Simulation summary

Hf₃Se₄Te₂ (C2/m, no. 12), -3% (100) biaxial strain by MGGAC (remark: doubtful: the gap is so narrow that the bands may be crossed or inverted) -> computed smallest valence-to-conduction band gap at the same k-point 0.355 eV
Cd3HgS3Te (Pmm2) by GW (G0W0 from HSE06) -> computed smallest valence-to-conduction band gap at the same k-point 1.131 eV
ordered Sn₀.₁₂₅Si₀.₈₇₅ (Amm2, no. 38), uniaxial strain ε = +2.25% along [001] by WC (remark: doubtful: the gap is so narrow that the bands may be crossed or inverted) -> computed smallest valence-to-conduction band gap at the same k-point 0.439 eV
PbF₂ (Fm-3m, no. 225) by HSE06 -> computed smallest valence-to-conduction band gap at the same k-point 5.877 eV; vs measured: band gap = 5.0 eV (CaF2 type, approximate)
ordered Sn₀.₅Ge₀.₂₅Si₀.₂₅ (P-4m2, no. 115), 2 GPa by TASK -> computed smallest valence-to-conduction band gap at the same k-point 0.889 eV
chalcopyrite AgAlS₂, -1.2% (001) biaxial strain by DD-PBE0 -> computed smallest valence-to-conduction band gap at the same k-point 3.240 eV; vs measured: AgAlS2 (I-42d): band gap = 3.19 eV (the energy of the direct band-edge exciton, at 300 K, by thermoreflectance spectroscopy, on a single crystal)
NaTl₃Br₄ (Cmmm, no. 65) by mTASK -> computed smallest valence-to-conduction band gap at the same k-point 4.350 eV
LiGeTaO₅ (C2/c, no. 15) by r2SCAN -> computed smallest valence-to-conduction band gap at the same k-point 4.108 eV
Ga₄CO₄ (I-4, no. 82) by DD-PBE0+SOC -> computed smallest valence-to-conduction band gap at the same k-point 4.189 eV
SrGeSO₆ (P312, no. 149) by evGW0@r2SCAN -> computed smallest valence-to-conduction band gap at the same k-point 6.922 eV
2H-YCuO2 (P63/mmc), -1.6% biaxial strain in the (10-10) plane by HSE06 -> computed smallest valence-to-conduction band gap at the same k-point 4.046 eV
ordered GaSe₀.₅S₀.₅ (R3m, no. 160) by PBEsol+D3 -> computed smallest valence-to-conduction band gap at the same k-point 1.083 eV
MgAlGaSnAs₄ (I-4, no. 82), 2 GPa by HSE06 -> computed smallest valence-to-conduction band gap at the same k-point 1.697 eV
YAl₃O₆ (R3, no. 146), uniaxial strain ε = +1.5% along [0001] by r2SCAN -> computed smallest valence-to-conduction band gap at the same k-point 5.998 eV
Rb2BiIO6 (Fm-3m) by PBEsol (remark: doubtful: two programs disagree under PBEsol) -> computed smallest valence-to-conduction band gap at the same k-point 1.265 eV
Ag2HgSiS2Se2 (Fmm2) by LDA (remark: doubtful: the gap is so narrow that the bands may be crossed or inverted) -> computed smallest valence-to-conduction band gap at the same k-point 0.233 eV